Calculated properties

Within r²SCAN+rVV10, SiGeO4 (P63) (remark: doubtful: it includes the strain energy of another functional's geometry) is found to have a SiO2–GeO2 mixing energy (P6322 endmembers as reference) of 13.02 meV per atom.
A neutral P monovacancy (VP) in AlP (Pa-3) (32-atom cell) was studied in rSCAN, where its M_tot per cell equals 1 Bohr magnetons and its largest single-site spin moment (m_max) equals 0.061 Bohr magnetons.
A neutral F monovacancy (VF) in rutile-type CoF2 (under -1.6% of biaxial strain in the (001) plane, 24-atom cell) was studied in PW91, where its M_tot per cell equals 23 Bohr magnetons and its largest single-site spin moment (m_max) equals 2.673 Bohr magnetons.
Within DFT (LDA), Nb-site Mo (MoNb) in BiNbLi2O6 (R3) (1 in 4) (remark: doubtful) is found to have a M_tot per cell of 0.000 Bohr magnetons and a largest single-site spin moment (m_max) of 0.000 Bohr magnetons.
Within r²SCAN+rVV10, a (110)-oriented xenotime YPO4 surface (9.7 Å film) is found to have a VBM depth below vacuum of 7.7 eV.
A sheet of PtPdSe2S2 (Pc) (2 layers) was studied in HSE06@PBE, where its calculated E_g^dir equals 1.828 eV.
MoReSe4 (Cm) was studied in DFT-PBEsol (remark: doubtful: it includes the strain energy of another functional's geometry), where its formation enthalpy equals -0.4 eV atom⁻¹.
Within r²SCAN+D3(BJ), Ge-site Sb (SbGe) in GeSiC2 (P-4m2) (1 in 8) (remark: doubtful: it includes the strain energy of another functional's geometry) is found to have a substitution energy of 3.1 eV.
alpha-cristobalite SiO2 (P41212) was studied in DFT-PBEsol, where its calculated band-gap energy equals 5.5 eV. In experiments on SiO2 (phase not stated), the band gap is 8.8 eV (approximate value).
a (100)-oriented AgSrSF surface (P4/nmm) (8.1 Å film) was studied in DFT (r2SCAN), where its VBM depth below vacuum equals 3.9 eV.
Within DFT (LDA), Ni substituting for Pt (next to 2 Li and 10 Pt) in LiPt7 (Fm-3m) (1 in 28) (remark: doubtful: it includes the strain energy of another functional's geometry) is found to have a substitution energy of 0.3 eV.
Within r²SCAN+D3(BJ), N-site O (ON) (next to 4 Si) in GeSi5N8 (R-3m) (1 in 16) is found to have a calculated widest band gap in the vicinity of the Fermi level of 2.729 eV and a calculated occupied-unoccupied gap of 0.000 eV.
Within DFT (LDA), a slab model of the (10-10) surface of CdSe (about 11 Å thick) is found to have an a-axis lattice constant of 4.241 angstrom, a lattice parameter b of 6.931 angstrom, an average nearest-neighbor distance ⟨d_NN⟩ of 2.552 angstrom and a thickness between the outermost atoms of 9.067 angstrom.
Within DFT-PBE, a slab model of the (100) surface of Fe3C (about 8 Å thick, with Os for the outermost Fe) is found to have an average nearest-neighbor distance ⟨d_NN⟩ of 1.968 angstrom, a thickness between the outermost atoms of 7.707 angstrom and a nearest-neighbour distance from a substitution site to the rest of the slab of 2.006 angstrom.
Within DFT-PBE, a (10-10)-oriented TaBaS3 surface (P63/mmc) (12.0 Å film) is found to have an average nearest-neighbor distance ⟨d_NN⟩ of 2.639 angstrom, a vertical distance between the film's topmost and bottommost nuclei of 10.16 angstrom and a shortest nearest-neighbor distance of 2.469 angstrom.
Within PET-OMAD-S (machine-learned potential), Al-site Ga (GaAl) (site 2 of 3) in Al5Mo (P6322) (1 in 30) is found to have a substitution energy of 0.4 eV.
SnTiSi8C10 (Pm) was studied in DFT-PBE (remark: doubtful), where its hole effective mass (harmonic mean over directions) equals 0.659 m_e.
A neutral N antisite on the Ge site (NGe) in GeSi2N4 (Cc) (28-atom cell) was studied in PBE+D2, where its calculated widest band gap in the vicinity of the Fermi level equals 0.695 eV and its calculated occupied-unoccupied gap equals 0.242 eV.
Within DFT-PBEsol, ZrN (P-3m1) is found to have an a-axis lattice constant of 3.166 angstrom and a lattice parameter c of 5.648 angstrom.
Ir-site Ta (TaIr) in IrO2 (P42/mnm) (1 in 8) was studied in DFT-PBEsol, where its a-axis lattice constant equals 4.535 angstrom, its lattice parameter c equals 3.149 angstrom, its mean distance between the dopant and its 6 nearest neighbours equals 1.980 angstrom and its relative change in mean atomic volume equals 1.726 %.
Within DFT-PBEsol, a (100)-oriented PtZrSi2 surface (Pmn21) (8.1 Å film) (remark: doubtful: it includes the strain energy of another functional's geometry) is found to have an E_surf of 1.4 J m⁻².
C-site O (OC) (4-fold site) in Al6C3N2 (R-3m) (16.7% O) was studied in DFT-PBE, where its M_tot per cell equals 0.037 Bohr magnetons and its largest single-site spin moment (m_max) equals 0.013 Bohr magnetons.
The (010) surface of Cd3SSeTe (Cm) (6.5 Å film) was studied in AM05, where its VBM depth below vacuum equals 5.5 eV.
Within DFT-PBEsol, Nb-site Hf (HfNb) (site 1 of 2) in BiNb2TaO10 (Amm2) (1 in 4) is found to have a M_tot per cell of 0.999 Bohr magnetons and a largest single-site spin moment (m_max) of 0.168 Bohr magnetons.
Within DFT-PBEsol, a (010)-oriented NbTaO5 surface (Cm) (7.7 Å film) is found to have an E_surf of 0.7 J m⁻².
The (110) surface of AlSb (F-43m) (8.8 Å film) was studied in DFT-PBE, where its VBM depth below vacuum equals 4.9 eV. Measurements on it find an ionisation energy of 5.22 eV ((110) face).
Within MACE-MPA-0 (machine-learned potential), a sheet of GeBiSbSe4 (R3m) (1 layer) (remark: doubtful: it includes the strain energy of another functional's geometry) is found to have a formation enthalpy of -0.3 eV atom⁻¹.
Within DFT (r2SCAN), a neutral Se-on-S antisite (site 3 of 3) in Zn5S3SeTe (Cm) (30-atom cell) is found to have a calculated widest band gap in the vicinity of the Fermi level of 0.739 eV and a calculated occupied-unoccupied gap of 0.739 eV.
Within DFT-PBEsol, a neutral In antisite on the Al site (InAl) (site 1 of 3) in Al3Ga2InN6 (P3m1) (36-atom cell) is found to have an average displacement of first-nearest-neighbor atoms away from the defect site of 0.202 angstrom and a largest atomic shift in the host crystal of 0.207 angstrom.
The (001) surface of Al2Cu (Immm) (4.1 Å film) was studied in PW91, where its calculated band-gap energy equals 0.0 eV. When bulk Al2Cu (Al2Cu type, I4/mcm) is measured, the band gap is 0 eV (a metal, no gap).
A neutral Mg vacancy (site 1 of 2) in Mg3ZnO4 (P-6m2) (32-atom cell) was studied in DFT (LDA) (remark: doubtful: the moment doesn't fit the electron count, so bands are partly filled on this k-mesh), where its calculated widest band gap in the vicinity of the Fermi level equals 2.267 eV and its calculated occupied-unoccupied gap equals 0.000 eV.
Within DFT (r2SCAN), PbBaO3 (Imma) is found to have an a-axis lattice constant of 6.053 angstrom, a lattice parameter b of 8.547 angstrom and a lattice parameter c of 6.128 angstrom. In experiments on it, a = 6.02, b = 6.063, c = 8.501 Å (orthorhombic distorted perovskite, ceramic, 300 K, Ibmm setting, X-ray powder diffraction, on the paper's own axes).